First-principles data

ordered AgAuTe0.5Se0.5 in No. 38; SevenNet-0 (machine-learned potential); atomic volume: 25.2 Å³/atom
CaMgO4 in No. 14; MACE-MPA-0+D3(BJ) (machine-learned potential); atomic volume: 11.3 Å³/atom
GeSi9 in I-4m2, -1.6% uniaxial strain along [100]; SevenNet-l3i5 (machine-learned potential); atomic volume: 20.6 Å³/atom
Mg2Zn3O5 in C2/m; rigid-ion Morse (force field); atomic volume: 9.2 Å³/atom
ZrO2 in P42/nmc, at 5 GPa; rigid-ion Morse (force field) (remark: doubtful: this method may have relaxed the cell to another structure than the given one); atomic volume: 10.8 Å³/atom; vs observed: ZrO2 (P42/nmc) at ambient pressure: volume = 11.16 Å³/atom (diffraction)
Mn2PAs in Pmc21, +1.5% biaxial strain in the (001) plane; SevenNet-0 (machine-learned potential); atomic volume: 13.2 Å³/atom
SnSiGeO6 in P2; DFT (LDA); atomic volume: 16.9 Å³/atom
Au4N3Br2Cl in No. 5, -1.5% uniaxial strain along [100]; DFT (r2SCAN); atomic volume: 19.7 Å³/atom
La3ScO6 in No. 146; DFT (PBEsol); atomic volume: 17.2 Å³/atom
SiSn in P-3m1; PW91; atomic volume: 28.1 Å³/atom
NiCoCu4Al6 in No. 10; DFT (PBEsol); atomic volume: 13.0 Å³/atom
ordered Si0.5Ge0.5 in No. 194; SevenNet-l3i5 (machine-learned potential); atomic volume: 18.0 Å³/atom